Computed values

## wurtzite zinc(II) sulfide, uniaxial [0001] strain of -1%
PET-OMat-S (machine-learned potential) results
atomic volume: 20.1 Å3/atom
measured: unstrained ZnS (P63mc): volume 19.81 Å³/atom (diffraction)

## cubic perovskite CsCaF3 (Pm-3m)
DFT-r2SCAN results
atomic volume: 18.5 Å3/atom

## hexagonal diamond Si (P63/mmc), at 4 GPa
PET-MAD-S 1.6 (machine-learned potential) results
atomic volume: 19.4 Å3/atom
measured: Si (Fd-3m) at ambient pressure: volume 20.02 Å³/atom (300 K, diffraction)

## ordered HgS0.5Te0.5 (P-4m2)
DFT-PBEsol results
atomic volume: 29.9 Å3/atom

## ordered BeSe0.5S0.5 (P-4m2), superlattice with a 3 + 3 repeat
DFT-PBEsol results
atomic volume: 15.5 Å3/atom

## ordered Sn0.375Si0.625 (P-4m2)
DFT-PBEsol results
atomic volume: 25.0 Å3/atom

## B2 AgMg, (001) biaxial strain, ε = +1.5%
EAM (force field) results
atomic volume: 19.7 Å3/atom
measured: unstrained AgMg (Pm-3m): volume 18.16 Å³/atom (diffraction)

## rock-salt HfC (Fm-3m), -1.5% uniaxial strain along [001]
DFT-PBEsol results
atomic volume: 12.1 Å3/atom